When Rh$_5$Zn in P4/mmm, no. 123 (under biaxial strain of +2.4% in the (001) plane) is calculated with HSE06, the volume is 13.8 Å³/atom.
We ran r2SCAN on SrPdO$_3$ in C2/m, no. 12 and found that its volume is 13.6 Å³/atom.
When AuIn in I4$_1$/amd, no. 141 is calculated with LDA, the volume is 19.2 Å³/atom.
We ran OFR2 on ordered CdS0.25Se0.25Te0.5 in P3m1, #156 and found that its volume is 30.3 Å³/atom.
When MgHf4InN2 in P-6m2 is calculated with r2SCAN+SOC, the volume is 16.9 Å³/atom.
We ran rMS-RPBEl on PdPt$_5$Ag$_2$ in Immm, no. 71 (uniaxial strain ε = +1.6% along [001]) and found that its volume is 15.4 Å³/atom.
We ran GFN1-xTB (tight binding) on Al$_2$PAs in P3m1, no. 156 (under biaxial strain of +2.4% in the (0001) plane) and found that its volume is 22.2 Å³/atom.
When CdZn7O8 in P3m1 is calculated with WC, the volume is 12.3 Å³/atom.
We ran r2SCAN+D3(BJ) on AuSBr in P$\bar{1}$, no. 2 and found that its volume is 25.2 Å³/atom.
We ran WC on YCuS$_2$ in P$\bar{4}$2$_1$m, no. 113 and found that its volume is 19.8 Å³/atom. As measured, YCuS2 (Pnma) has a volume of 21.06 Å³/atom (diffraction).
We ran HSE06 on BiSbGeO$_5$ in Cm, no. 8 (uniaxial strain ε = +2.4% along [001]) and found that its volume is 15.0 Å³/atom.
When MgYCuAsP in Cm, no. 8 is calculated with MACE-MPA-0 (machine-learned potential), the volume is 20.0 Å³/atom.
We ran r2SCAN on Hf$_2$MoIn in P4/mmm, no. 123 (at 6 GPa) and found that its volume is 19.1 Å³/atom.
We ran LDA on Ta$_3$RuV$_2$N$_6$ in P$\bar{6}$, no. 174 and found that its volume is 10.2 Å³/atom.
We ran PET-OMAD-S (machine-learned potential) on beta-ZrSi in Cmcm and found that its volume is 17.3 Å³/atom. In experiments on it, the volume is 17.49 Å³/atom (diffraction).
When In$_2$TeS$_5$ in P1, no. 1 is calculated with r2SCAN, the volume is 29.0 Å³/atom.
When BaMgAu$_2$Si$_2$ in P$\bar{3}$m1, no. 164 is calculated with r2SCAN, the volume is 21.7 Å³/atom.
When HfFeIrIn in F$\bar{4}$3m, no. 216 is calculated with LDA, the volume is 15.3 Å³/atom.
We ran PET-OMat-S (machine-learned potential) on SnGe$_2$ in P$\bar{3}$m1, no. 164 (under biaxial strain of -0.5% in the (0001) plane) and found that its volume is 27.8 Å³/atom.
When Al$_4$As$_3$Bi in Amm2, no. 38 is calculated with AM05, the volume is 25.1 Å³/atom.
We ran PET-OMat-S (machine-learned potential) on CaTiIr2Ge in I-4m2 and found that its volume is 18.9 Å³/atom.
When Cu2ZnBr4 in P-42m (at 4.5 GPa) is calculated with r2SCAN, the volume is 22.5 Å³/atom.
When In$_2$Ga$_4$N$_3$Sb$_3$ in P3m1, no. 156 is calculated with r2SCAN, the volume is 20.9 Å³/atom.
We ran r2SCAN on AlB$_3$N$_3$Sb in Cm, no. 8 and found that its volume is 12.4 Å³/atom.
When MgY$_3$C in Pm$\bar{3}$m, no. 221 is calculated with PBEsol, the volume is 23.9 Å³/atom.
When Zr$_4$NiSn in I422, no. 97 is calculated with MACE-MPA-0 (machine-learned potential), the volume is 20.9 Å³/atom.
We ran r2SCAN on Sc$_3$CoPt$_2$ in P4/mmm, no. 123 and found that its volume is 17.1 Å³/atom.
We ran LDA on InSiTe$_3$ in P$\bar{3}$1m, no. 162 (under biaxial strain of +0.8% in the (0001) plane) and found that its volume is 29.7 Å³/atom.
When Ag$_2$HgGeS$_2$TeSe in P1, no. 1 is calculated with HSE06, the volume is 26.1 Å³/atom.
When Mo$_4$InB$_2$P in P$\bar{6}$m2, no. 187 is calculated with r2SCAN+D3(BJ)+SOC, the volume is 13.7 Å³/atom.
We ran PET-OMAD-S (machine-learned potential) on KGaSe$_2$ in C2/c, no. 15 and found that its volume is 29.0 Å³/atom.
We ran PBEsol on CdHg$_2$Zn$_2$Se$_5$ in I$\bar{4}$m2, no. 119 (under biaxial strain of -2% in the (001) plane) and found that its volume is 25.6 Å³/atom.